formula  space group  system  theory  remark  result  observed
CaSc2O4  Pnma  -  DD-RSH-CAM  -  theoretical energy by which the lowest direct gap exceeds the band gap with the DD-RSH-CAM functional 0.00 eV  -
SrCdGe  Pnma  -  r2SCAN meta-GGA  -  ρ 5.89 g/cc; energy above the lowest-energy combination of other phases -36 meV/atom; cohesive energy 2.81 eV per atom; density of states at the Fermi level 0.09 per eV per atom  -
V4AlC3 MAX phase  P63/mmc  -  r2SCAN meta-GGA  -  vF (rms) 2.55 10⁵ m/s; a-axis plasma energy ħω_p 2.88 eV; b-axis plasma energy ħω_p 2.88 eV; plasma frequency along the c axis 1.56 eV  -
Sb2AsTe  P-3m1  (0001) surface  r2SCAN+rVV10  -  surface energy γ 0.2 J/m2  -
K2Pb2O3  I213  -  r2SCAN meta-GGA  -  E_form -1.4 eV per atom  -
Pr3Sn5  Cmcm  (113) surface  r2SCAN meta-GGA  -  electron work function 3.6 eV  -
Y₄IrTe(100) surface  Pnma  -  r2SCAN meta-GGA  -  electron work function 2.8 eV  -
boron subarsenide (B₆As)  -  -  DD-r2SCANH with spin-orbit coupling  -  theoretical band-gap energy 3.6 eV  band gap = 3.47 eV
ScV₂O₆  Cm  -  r2SCAN+U  -  G 36 GPa; Young modulus 100 GPa  -
BaSrZn  P4/nmm  -  rev-vdW-DF2  -  ρ 4.17 g/cc; energy above the lowest-energy combination of other phases 0 meV/atom; density of states at the Fermi level 0.94 per eV per atom  -
Lu3CO2  C2/c  -  anisotropic Eliashberg theory in r2SCAN  -  anisotropic Eliashberg Tc (r2SCAN) 0.1 K  -
NaAsS2  P21/c  -  perturbation theory for the dielectric response (r2SCAN)  -  high-frequency relative permittivity used in polaron modelling 5.70  -
orthorhombic Ca2Si  Pnma  -  r2SCAN, Reuss's bound at 300 K  -  r2SCAN Reuss-averaged bulk modulus at 300 K 36.7 GPa  -
VMnCoGa  F4̄3m  -  r2SCAN meta-GGA  -  maximum local moment m_max 2.23 Bohr magnetons; magnetic polarization J 0.00 T; abs((N_↑ − N_↓)/(N_↑ + N_↓)) at EF 95 %  VMnCoGa (alloy, Fm-3m): saturation moment per atom = 0.0925 μB (5 K, magnetization)
HfZr₂Sb₄  I4̄2d  -  r2SCAN+rVV10  -  bulk modulus B0 98 GPa  -
ZnGaON  Pmc21  -  HSE06 hybrid DFT  -  E_form -1.0 eV per atom  -
MgZr₅N₆  C2/m  -  r2SCAN+rVV10  -  E_form -1.9 eV per atom  -
Ba₂Ag₂HfSe₅  C2/m  -  r2SCAN+rVV10  -  theoretical band-gap energy 0.4 eV  -
InZr2Te4  P2/m  wavelength: 555, thickness: 200  PBEsol, from the optical spectrum  -  Drude plasma frequency 3.02 eV  -
CdMn₂O₄  Fddd  -  r2SCAN+U  -  theoretical direct gap Eg^dir 1.59 eV  -
CaCrTeO₆  Cc  temperature: 300, mass of: Ca, mass: 139.0  Boltzmann equation in the hybrid HSE06, with Ca's mass set to 139  without scattering by spins  b-axis lattice thermal conductivity κ_lat at 300 K with mass substitution on one element (HSE06, phonon BTE) 4.92 W/(m K); c-axis lattice thermal conductivity κl at T = 300 K from Boltzmann transport with the HSE06 hybrid functional and a modified mass for one element 2.92 W/(m K)  -
ScAlO3 perovskite  Pnma  -  GW (G₀W₀@r2SCAN)  -  theoretical band-gap energy 7.7 eV  -
K3LaTe2O9  P63/mmc  -  G0W0 with the Bethe-Salpeter equation (from r2SCAN)  -  theoretical optical bandgap at the G0W0/BSE level 4.70 eV; energy of the lowest-lying direct excitonic state at the G₀W₀+BSE level 4.70 eV; theoretical excitonic binding energy entering the optical bandgap 1.02 eV  -
Rb₅Sb₂P₂(001) surface  C2/m  -  r2SCAN meta-GGA  -  surface energy γ 0.2 J/m2  -